DFT results

At the HSE level, rock-salt magnesium monosulfide (space group Fm-3m) shows a theoretical minimum direct band gap of 4.83 eV.

According to HSE, GaPSe2S2 (space group C2) has a theoretical minimum direct band gap of 2.95 eV.

At the r²SCAN level, NaYS2 (sodium yttrium sulfide) (space group R-3m) shows a theoretical minimum direct band gap of 3.54 eV.

According to HSE, Bi4SnTe7 (space group P-3m1) has a theoretical minimum direct band gap of 0.67 eV.

At the r²SCANh level, AgGeSiP3 (space group Cm) shows a theoretical minimum direct band gap of 0.48 eV, a theoretical E_gap with SO coupling of 0.38 eV, a crystallographic density Dx of 4.17 g/cm^3 and a ΔE vs. competing phases of 23 meV atom⁻¹.

At the HSE level, ZrGeTe3 (space group Pnma) shows a theoretical minimum direct band gap of 0.43 eV.

At the PBE0 level, CsCl-type strontium monoxide shows a theoretical minimum direct band gap of 5.12 eV, a theoretical E_gap with SO coupling of 5.07 eV, a crystallographic density Dx of 5.78 g/cm^3 and a ΔE vs. competing phases of 406 meV atom⁻¹. Experimentally, SrO (Fm-3m) has a band gap of 5.8 eV and a density of 5.04 g/cm³. Experimentally, SrO (NaCl structure, Fm-3m) has a smallest direct gap of 5.79 eV (2 K, at X).

At the HSE level, Cd4BeTe5 (space group I-4) shows a theoretical minimum direct band gap of 1.98 eV.

At the HSE level, ScSbTe3 (space group Pnma) shows a theoretical minimum direct band gap of 1.19 eV and a theoretical E_gap with SO coupling of 0.96 eV.

According to HSE06+D3, ottemannite ditin trisulfide (space group Pnma) has a theoretical minimum direct band gap of 1.10 eV, a theoretical E_gap with SO coupling of 1.05 eV, a crystallographic density Dx of 4.97 g/cm^3 and a ΔE vs. competing phases of 2 meV atom⁻¹. When Sn2S3 (Pnma) is measured, the band gap is 1.09 eV and the density is 4.806 g/cm³ (ottemannite, calculated from X-ray cell).

At the r²SCAN+U level, Ba2Fe2O5 (space group P4/mmm) shows a theoretical minimum direct band gap of 1.52 eV.

At the HSE level, RbZnTiOF5 (space group Imma) shows a theoretical minimum direct band gap of 5.01 eV, a theoretical E_gap with SO coupling of 5.01 eV, a crystallographic density Dx of 3.73 g/cm^3 and a ΔE vs. competing phases of 35 meV atom⁻¹.

According to HSE, Suzuki-type Li6MgBr8 (space group Fm-3m) has a theoretical minimum direct band gap of 5.97 eV, a theoretical E_gap with SO coupling of 5.78 eV, a crystallographic density Dx of 3.51 g/cm^3 and a ΔE vs. competing phases of 21 meV atom⁻¹.

According to HSE, InSe2 (space group C2/m) has a theoretical minimum direct band gap of 1.20 eV and a theoretical E_gap with SO coupling of 0.86 eV.

At the PBE0 level, Lu2Zr2O7 (space group C2/m) shows a theoretical minimum direct band gap of 6.71 eV, a crystallographic density Dx of 6.14 g/cm^3 and a ΔE vs. competing phases of 104 meV atom⁻¹.

According to HSEsol, CuAu-I Ga0.5Al0.5As has a theoretical minimum direct band gap of 1.93 eV, a theoretical E_gap with SO coupling of 1.72 eV, a crystallographic density Dx of 4.56 g/cm^3 and a ΔE vs. competing phases of 4 meV atom⁻¹.

At the HSE level, Cu2GaBS4 (space group I-42m) shows a theoretical minimum direct band gap of 1.87 eV and a theoretical E_gap with SO coupling of 1.86 eV.

According to HSE, LiVF3 (space group R3c) has a theoretical minimum direct band gap of 3.77 eV.

At the HSE level, NaSbS2 (space group C2/m) shows a theoretical minimum direct band gap of 0.77 eV and a theoretical E_gap with SO coupling of 0.75 eV. Measurements on NaSbS2 (C2/c) find an optical gap of 1.73 eV (at room temperature, by diffuse reflectance, on a powder). Measurements on NaSbS2 (alloy, Fm-3m) find a smallest direct gap of 2.0 eV (film, optical absorption).

According to HSE, Mg4ZnSe5 (space group P21) has a theoretical minimum direct band gap of 3.41 eV.

At the HSE level, CuGa3As2Te2 (space group P-4m2) shows a theoretical minimum direct band gap of 0.84 eV, a crystallographic density Dx of 5.59 g/cm^3 and a ΔE vs. competing phases of 17 meV atom⁻¹.

According to r²SCAN+U, CrGeSbO6 (space group P4_2nm) has a theoretical minimum direct band gap of 2.62 eV.

According to HSE, SrTi(BO3)2 (space group R-3) has a theoretical minimum direct band gap of 5.01 eV, a theoretical E_gap with SO coupling of 4.88 eV, a crystallographic density Dx of 3.73 g/cm^3 and a ΔE vs. competing phases of 6 meV atom⁻¹.

According to HSE, BiRuTe (space group P2_1/c) has a theoretical minimum direct band gap of 1.03 eV.